Formula & Space group & Case & observed & Method & Remark & Result \\
\hline
indium oxide & C2/m & +2% biaxial strain in the (100) plane & unstrained In2O3 (Ia-3): optical gap 3.7 eV (roughly, the onset of strong absorption, above a weak onset, at an unstated temperature) & HSE06@PBE & - & calculated smallest direct gap 2.345 eV \\
AgAu5Sn2 & Pm & - & - & LDA & - & density of states within about 0.2 eV of the Fermi level 0.262 states/eV per atom \\
GeSn$_{2}$Te$_{3}$ & P$\bar{3}$m1 & -2% biaxial strain in the (11-20) plane & - & PBEsol & - & mean in-plane stress, positive in tension -1.917 GPa \\
C$_{3}$Hf$_{2}$NZr$_{2}$ & R3m & +2% uniaxial strain along [0001] & - & LDA & - & density of states within about 0.2 eV of the Fermi level 0.170 states/eV per atom; energy relative to the unstrained cell 6.713 meV/atom; uniaxial stress, positive in tension 8.838 GPa \\
AlAsGaP$_{3}$ & Imm2 & on the lattice of InGaAlP3 & - & PBE & - & density of states within about 0.2 eV of the Fermi level 0.180 states/eV per atom \\
NiSi$_{4}$Ta$_{3}$ & Pm & - & - & PET-OMat-S (machine-learned potential) & - & bulk modulus 176 GPa \\
Co$_{2}$FeP$_{2}$W & Pmc2$_{1}$ & - & - & PBE & - & longest distance from Co to its first shell of neighbours 2.277 Å \\
MoWO6 & P4mm & -2.4% uniaxial strain along [110] & - & GW (G0W0@PBE) & doubtful: the cells may differ in a second way, such as a distortion that only some of them made, so their differences needn't come from the stated change & calculated smallest direct gap 1.103 eV \\
TiSiC2 & P3m1 & - & - & revTPSS & doubtful & hole mass (harmonic mean over directions) 1.897 m_e \\
elpasolite AlF$_{6}$NaRb$_{2}$ & Fm$\bar{3}$m & - & - & SevenNet-l3i5+D3(BJ) (machine-learned potential) & - & formation energy -3.30 eV/atom \\
MnNi$_{6}$Pt & Fm$\bar{3}$m & +2.25% uniaxial strain along [001] & - & PBE & - & net magnetic moment 0.94 μB/atom \\
AlAs$_{4}$GaIn$_{2}$ & R3m & -2.25% uniaxial strain along [0001] & - & PBEsol+D3 & - & volume 25.0 Å³/atom \\
CdHgSSe & R3m & -4.5% biaxial strain in the (0001) plane, other dimensions held & - & PBEsol & - & mean distance to the nearest neighbour 2.485 Å; shortest distance from Hg to its first shell of neighbours 2.492 Å; longest distance from Hg to its first shell of neighbours 2.573 Å \\
Cu$_{2}$Hg$_{3}$Pt$_{3}$ & P4mm & +1% biaxial strain in the (001) plane & - & PET-MAD-S 1.6 (machine-learned potential) & - & energy relative to the unstrained cell 1.007 meV/atom; mean in-plane stress, positive in tension 0.929 GPa \\
Al$_{2}$Ga$_{4}$P$_{3}$Sb$_{3}$ & P$\bar{4}$m2 & -1.2% uniaxial strain along [110] & - & GLLB-SC & - & mean electron effective mass 0.09 m_e \\
AlAsIn$_{2}$P$_{2}$ & Imm2 & -3% uniaxial strain along [010] & - & PBEsol & - & volume 24.1 Å³/atom \\